First-principles data

formula, space group, functional, remark, result, experimental value
WTm2O6, P312, DFT (PBE), -, density ρ 8.54 g cm⁻³; energy above the convex hull of competing phases 98 meV atom⁻¹, -
P4S12, P1, r2SCAN+D4, -, theoretical smallest direct gap 1.06 eV, -
Be6Ti5N9, R-3m, DFT (r2SCAN), -, density ρ 4.26 g cm⁻³; energy above the convex hull of competing phases 47 meV atom⁻¹; cohesive energy 6.00 eV per atom; density of states at the Fermi energy 0.23 per eV per atom, -
ZnF2, P42/nmc, hybrid DFT (HSE06), -, theoretical smallest direct gap 6.39 eV, ZnF2 (P42/mnm): band gap = 7.0 eV
La4Cu3MoO12, Pmmn, DFT (r2SCAN), -, maximum local magnetic moment 0.56 μ_B; net magnetization 0.00 T, -
β-V2N, P-31m, DFT (r2SCAN), -, V/N 10 A^3/atom, -
Hf2CO2, P-3m1, hybrid DFT (HSE06), -, theoretical smallest direct gap 2.81 eV, -
MnCuP, P4/nmm, DFT (r2SCAN), -, V/N 15 A^3/atom, -
La2MgFeO6, C2/m, r2SCAN+U, -, V/N 12 A^3/atom, -
CrLi2H4, Pbam, DFT (r2SCAN), -, density ρ 2.07 g cm⁻³; energy above the convex hull of competing phases 1 meV atom⁻¹; cohesive energy 2.55 eV per atom; density of states at the Fermi energy 0.12 per eV per atom, -
MnBaF6, R-3m, DFT (PBE), -, theoretical VBM–CBM gap 2.6 eV, -
inverse perovskite BaLiF3, -, DFT (r2SCAN), -, density ρ 5.29 g cm⁻³; energy above the convex hull of competing phases -18 meV atom⁻¹; cohesive energy 5.05 eV per atom, "density = 5.237 g/cm³ (single crystal, 293 K, X-ray density)"
ordered Mg0.25Zn0.75Se, I-42m, DFT (r2SCAN), -, density ρ 4.72 g cm⁻³; energy above the convex hull of competing phases 11 meV atom⁻¹; cohesive energy 3.02 eV per atom, -
Ag2LiSb, Fm-3m, DFT (PBE), -, magnetic moment 0.0 Bohr magnetons per atom, -
ordered TlAgTe0.5S0.5, Pmc21, r2SCAN+rVV10, -, magnetic moment 0.0 Bohr magnetons per atom, -
Mo2CuGdK2O10, P-1, DFT (r2SCAN), the magnetic order is undecided, magnetic moment 0.0 Bohr magnetons per atom, -
Mn4CaO8, Cm, hybrid DFT (HSE06), -, HSE06 band gap 2.60 eV, -
CrCaO2, P2/c, DFT (PBE), -, magnetic moment 0.0 Bohr magnetons per atom, -
TiSiB, Pnma, DFT (r2SCAN), -, magnetic moment 0.0 Bohr magnetons per atom, -
Li2AlBO4, I-4, hybrid DFT (HSE06), -, theoretical VBM–CBM gap 8.0 eV, -
FeOCl, P4/nmm, r2SCAN+U+rVV10, -, V/N 19 A^3/atom, FeOCl (Pmmn): volume = 16.47 Å³/atom (diffraction)
Sn4FeMn, P4/nbm, DFT (r2SCAN), -, bulk modulus B0 66 GPa, -
Eu4H3Cl5, P-42m, DFT (r2SCAN), -, magnetic moment 2.3 Bohr magnetons per atom, -
PdLi6I8, Fm-3m, r2SCAN+rVV10, -, density ρ 4.66 g cm⁻³; energy above the convex hull of competing phases 29 meV atom⁻¹; cohesive energy 2.84 eV per atom, -